Calculated properties

tetragonal KCaP (space group P4/nmm, #129)
functional: PBEsol
electron effective mass: 0.30 m_e

trigonal Zr₃S₄Te₂ (space group P3̄m1, #164), biaxial ε∥ = -1%, (0001) plane
functional: rVV10
average volume per atom: 25.4 Å^3/atom

Ti2W (space group I4/mmm), +3% biaxial strain in the (001) plane, other dimensions held
functional: HISS
DOS within ~0.2 eV of EF: 0.970 states/eV per atom
mean magnitude of the group velocity on the Fermi surface: 3.008 10⁵ m/s
strain energy per atom: 36.20 meV atom⁻¹
mean in-plane stress (negative in compression): 10.95 GPa

cubic VMnAl₂ (space group F4̄3m, #216), uniaxially strained by -3% along [110], zero transverse strain
functional: LDA
remark: doubtful: the gap is so narrow that the bands may be crossed or inverted
calculated bandgap: 0.11 eV

hexagonal barium nickelate (BaNiO₃) (space group P6₃mc, #186)
functional: PBEsol
minimum optical phonon frequency ω_min at the Γ point (imaginary modes negative): 40.88 cm^-1

tetragonal AgYS₂ (space group I4₁/amd, #141)
functional: optB88-vdW
calculated direct band gap: 2.337 eV

monoclinic silica (SiO₂) (space group P2₁/c, #14), biaxial ε∥ = -0.75%, (100) plane
functional: MACE-MPA-0 (machine-learned potential)
strain energy per atom: 0.323 meV atom⁻¹
mean in-plane stress (negative in compression): -0.437 GPa

hexagonal ZrPtGa (space group P6₃/mmc, #194), +0.75% uniaxial deformation along [112̄0]
functional: PET-MAD-S 1.6 (machine-learned potential)
strain energy per atom: 0.507 meV atom⁻¹
uniaxial tensile stress (negative in compression): 1.264 GPa

K2PdTe2 (space group Immm)
functional: PBEsol
remark: doubtful
mean high-frequency relative permittivity: 8.046
long-wavelength refractive index n∞ averaged over polarisation directions: 2.837

rhombohedral RbBaF₃ (space group R3c, #161)
functional: TASK
remark: doubtful
mh* (harmonic average over directions): 2.858 m_e

Ti3GaAl2 (space group Cmmm)
functional: TM
formation energy from the elements: -0.48 eV per atom

Cd6SSe2Te3 (space group P3m1)
functional: PBE0
calculated direct band gap: 1.585 eV

HgI (space group I4/mmm)
functional: SCAN0
calculated direct band gap: 3.132 eV

ZrV2O4 (space group Imma)
functional: r2SCAN
electron effective mass: 1.09 m_e

tetragonal ZrNbRu (space group I4mm, #107), in the TaNbRu lattice
functional: r2SCAN
remark: without LO-TO splitting
highest phonon wavenumber at q = 0 (without LO–TO splitting): 284 cm^-1

rhombohedral STO (SrTiO₃) (space group R3̄, #148), biaxial ε∥ = +3%, (101̄0) plane
functional: PBEsol
static εr: 19.5
lab value: unstrained SrTiO3 (perovskite, Pm-3m): static permittivity 300 (298 K)

tetragonal Pb₄SSe₂Te (space group P4/mmm, #123), biaxial ε∥ = +1%, (001) plane
functional: LDA
remark: without LO-TO splitting
highest phonon wavenumber at q = 0 (without LO–TO splitting): 188 cm^-1

Zn2PN3 (space group Cmc21), -1% uniaxial strain along [100]
functional: r²SCAN+D3(BJ)
mean high-frequency relative permittivity: 5.018
long-wavelength refractive index n∞ averaged over polarisation directions: 2.240

cubic indium monosulfide (InS) (space group F4̄3m, #216)
functional: RPA@r²SCAN
energy relative to the R3̄m phase: 417.5 meV atom⁻¹

Hg2AsI2 (space group P-1), at 8 GPa
functional: PET-MAD-S 1.6+D3(BJ) (machine-learned potential)
average volume per atom: 26.8 Å^3/atom

cubic CaLa₂Se₄ (space group Fd3̄m, #227)
functional: PBEsol
average volume per atom: 33.3 Å^3/atom

tetragonal K₂AlH₅ (space group P4/mmm, #123)
functional: PBEsol
remark: without LO-TO splitting
highest phonon wavenumber at q = 0 (without LO–TO splitting): 1494 cm^-1

tetragonal GaAl₄As₂P₃ (space group I4̄m2, #119)
functional: vdW-DF-cx
mh* (harmonic average over directions): 0.303 m_e

triclinic Ag₂HgZrS₂TeSe (space group P1, #1)
functional: HSE06
calculated bandgap: 1.18 eV

hexagonal TiSiC₂ (space group P6₃mc, #186), biaxial ε∥ = -4.5%, (101̄0) plane
functional: MACE-MPA-0 (machine-learned potential)
strain energy per atom: 38.00 meV atom⁻¹
mean in-plane stress (negative in compression): -13.02 GPa

monoclinic CsAuSe₃ (space group C2/c, #15), +2.4% shear deformation between [001] and [010]
functional: r2SCAN
remark: without LO-TO splitting
highest phonon wavenumber at q = 0 (without LO–TO splitting): 237 cm^-1
lab value: unstrained CsAuSe3 (C2/c): highest zone-centre phonon 243 cm⁻¹ (powder, far-IR absorption)

Sr2OPo (space group P4/nmm)
functional: AM05
calculated direct band gap: 1.791 eV

orthorhombic copper germanium sulfide (Cu₂GeS₃) (space group Cmc2₁, #36)
functional: r2SCAN
formation energy from the elements: -0.42 eV per atom
lab value: Cu2GeS3 (Cc): formation enthalpy -213.7 kJ/mol (298 K, EMF)

trigonal Ga₃Al₃Sb₄As₂ (space group P3m1, #156)
functional: PET-OMat-S (machine-learned potential)
formation energy from the elements: -0.21 eV per atom

A15 Mo₃Sn (space group Pm3̄n, #223), +1.6% biaxial strain in (110), no Poisson relaxation
functional: r²SCAN+SOC
DOS within ~0.2 eV of EF: 0.585 states/eV per atom
strain energy per atom: 13.44 meV atom⁻¹
mean in-plane stress (negative in compression): 7.806 GPa

trigonal Ge₄SnC₃ (space group P3m1, #156)
functional: GFN1-xTB (tight binding)
C33: 244.5 GPa
C44: 32.71 GPa
Hill-averaged Poisson ratio: 0.318
aggregate compressional wave velocity VP: 5.383 km s⁻¹
S-wave velocity of the polycrystalline material: 2.779 km s⁻¹
Debye temperature from elastic constants: 367.7 K

LiMoOsAl (space group F-43m), +2.4% biaxial strain in the (001) plane
functional: HSE06
minimum optical phonon frequency ω_min at the Γ point (imaginary modes negative): 158.2 cm^-1